We ran DFT (LDA) on Hf2ZrS4Se2 [C2/m, No. 12] and found that its formation energy from the elements is -1.58 eV per atom.
When ordered Ga0.25In0.75As [R3m, No. 160] is calculated with MACE-MPA-0 (machine-learned potential), the formation energy from the elements is -0.25 eV per atom.
We ran DFT-PBEsol on ordered Ta0.25Nb0.75O2 [Cmmm, No. 65] and found that its formation energy from the elements is -2.63 eV per atom.
We ran DFT-PBE on Hf3CN2 [I4/mmm, No. 139] and found that its formation energy from the elements is -1.56 eV per atom.
We ran DFT-PBEsol on cubic GaP and found that its formation energy from the elements is -0.41 eV per atom. Measurements on it find a formation enthalpy of -100 kJ/mol (298 K, thermochemical tables).
We ran DFT-PBE on Fe8PbSbAs2 [I4mm, No. 107] (remark: doubtful: it includes the strain energy of another functional's geometry) and found that its formation energy from the elements is 0.16 eV per atom.
We ran SevenNet-l3i5+D3(BJ) (machine-learned potential) on WMoSe3Te [C2/m, No. 12] and found that its formation energy from the elements is -0.52 eV per atom.
We ran PET-OMat-S (machine-learned potential) on MoSn2S6 [R-3, No. 148] (remark: doubtful: it includes the strain energy of another functional's geometry) and found that its formation energy from the elements is -0.39 eV per atom.
When TaVNb2O10 [Cm, No. 8] is calculated with DFT-PBEsol, the formation energy from the elements is -2.65 eV per atom.
When a 2D slab of Sn2SiGeSe8 is calculated with PW91 (remark: doubtful: it includes the strain energy of another functional's geometry), the formation energy from the elements is -0.26 eV per atom.
When SnPbCr2O8 [Immm, No. 71] is calculated with DFT (LDA) (remark: doubtful: it includes the strain energy of another functional's geometry), the formation energy from the elements is -1.80 eV per atom.
When r-BN [R3m, No. 160] is calculated with DFT (LDA), the formation energy from the elements is -1.53 eV per atom. As measured, it has a formation enthalpy of -247.6 kJ/mol (r-BN (rhombohedral), 298 K, derived from measured w-BN to r-BN transformation enthalpy, transformation enthalpy calorimetry).